Simulation summary

[rVV10] Mo3N2 in R-3m, #166: atomic volume = 12 Å³ per atom
[r²SCAN] MgHg2STe2 in P3m1: lowest zone-centre optic mode frequency (negative when imaginary) = 17.93 cm⁻¹, Tr(κL)/3 at 300 K = 0.880 W/mK, κL (⊥ c, 300 K) = 1.104 W/mK, average lattice thermal conductivity of the isotopically pure crystal at 300 K = 0.885 W/mK
[r²SCAN] LaLu5WO12 in P1, #1: static dielectric constant κ = 24
[PET-OMAD-S (machine-learned potential)] Au2In2Sb in P-3m1: elastic stiffness c44 = 17.36 GPa, Hill-averaged Poisson ratio = 0.446, longitudinal acoustic velocity (polycrystalline average) = 2.803 km s⁻¹, speed of sound (shear waves, polycrystal) = 0.877 km s⁻¹, elastic-constant Debye temperature TD = 104.0 K
[GGA-PBEsol] RhCu2Al4 in R-3m, #166: lowest zone-centre optic mode frequency (negative when imaginary) = 106.6 cm⁻¹, phonon-limited basal-plane resistivity at 300 K = 13.38 micro-ohm cm, phonon-limited resistivity along the c axis at 300 K = 17.77 micro-ohm cm, λ = 0.495, electron mean free path λ (300 K) = 8.353 nm
[PET-OMat-S (machine-learned potential)] CsNaMg2P2 in P4mm, #99: polycrystalline shear modulus in the Voigt-Reuss-Hill approximation = 11.30 GPa, Young's modulus (Voigt–Reuss–Hill average) = 28.74 GPa, elastic stiffness c11 = 64.29 GPa, elastic stiffness c12 = 1.69 GPa, elastic stiffness c13 = 9.58 GPa, elastic stiffness c33 = 28.12 GPa
[GGA-PBEsol] YAgSe2 in P3m1: harmonic mean of the directional hole effective masses = 0.397 m_0, polycrystalline shear modulus in the Voigt-Reuss-Hill approximation = 15.60 GPa, Young's modulus (Voigt–Reuss–Hill average) = 43.21 GPa, elastic stiffness c11 = 96.47 GPa, elastic stiffness c12 = 48.28 GPa
[GGA-PBEsol] NiCo2SiGe in P-6m2, #187: atomic volume = 12 Å³ per atom
[DD-RSH-CAM] Ga2S2Te in I41md: calculated electronic band gap = 3.5 eV
[HSE] In2O3 in C2/m, #12, uniaxial [100] strain of +3%: calculated direct band gap = 2.284 eV, elastic strain energy = -1.180 meV atom⁻¹, uniaxial tensile stress (negative in compression) = -0.614 GPa; vs measured: unstrained In2O3 (cubic bixbyite, Ia-3): band gap 2.7 eV (single crystal, photoemission)
[HSE] Sr3CaMg2 in P4/mmm, #123 (remark: doubtful: it includes the strain energy of another functional's geometry): formation energy per atom = 0.0 eV per atom
[r²SCAN] InGaB3P5 in Cm, on the lattice of InGaB3As5 (remark: doubtful: the result may have an error that comes from the set-up or the analysis): average P-site bond length (first coordination sphere) = 2.207 Å
[r²SCAN] YIn2Al in P4/mmm, #123: lowest zone-centre optic mode frequency (negative when imaginary) = 95.97 cm⁻¹, phonon-limited basal-plane resistivity at 300 K = 12.36 micro-ohm cm, phonon-limited resistivity along the c axis at 300 K = 14.28 micro-ohm cm, λ = 0.438, electron mean free path λ (300 K) = 9.996 nm
[LDA] MgAgCl3 in R-3, #148: formation energy per atom = -1.4 eV per atom
[r2SCAN-L] ε-Ti2N in P42/mnm, #136, +1.5% axial strain along [110] at fixed cross-section: density of states within about 0.2 eV of the Fermi energy = 0.497 states/eV per atom, elastic strain energy = 3.178 meV atom⁻¹, uniaxial tensile stress (negative in compression) = 5.776 GPa
[r2SCAN-L] CaRu2GeAs in I4mm, #107, (100) in-plane biaxial strain of +0.5%: atomic volume = 18 Å³ per atom
[MACE-MPA-0 (machine-learned potential)] BiAuF6 in Fm-3m, #225 (remark: doubtful: the cell is unstable against strain in DFT): polycrystalline shear modulus in the Voigt-Reuss-Hill approximation = 8.58 GPa, Young's modulus (Voigt–Reuss–Hill average) = 24.64 GPa, Hill-averaged Poisson ratio = 0.436, longitudinal acoustic velocity (polycrystalline average) = 3.860 km s⁻¹, speed of sound (shear waves, polycrystal) = 1.299 km s⁻¹, elastic-constant Debye temperature TD = 158.9 K
[r2SCAN+rVV10+SOC] InAlPAs in P3m1, #156 (remark: doubtful: it includes the strain energy of another functional's geometry): formation energy per atom = -0.5 eV per atom
[PET-OMat-S (machine-learned potential)] CaPd2Zn2 in I4/mmm, #139: atomic volume = 19 Å³ per atom
[PET-OMAD-S (machine-learned potential)] Sr2Au3Si in Pmm2 (remark: without LO-TO splitting): highest Γ-point phonon frequency = 328 cm⁻¹
[HSE] NbNiGe in P-62m, #189 (remark: doubtful: it includes the strain energy of another functional's geometry): formation energy per atom = -0.5 eV per atom
[GGA-PBEsol] Zr2TaSi6 in C222: formation energy per atom = -0.6 eV per atom
[r²SCAN] In5N4P in R3m, #160, at a pressure of 20 GPa: calculated electronic band gap = 0.0 eV
[HSE] Cs2MgTiTe4 in I-42m, #121 (remark: doubtful: it includes the strain energy of another functional's geometry): formation energy per atom = -1.0 eV per atom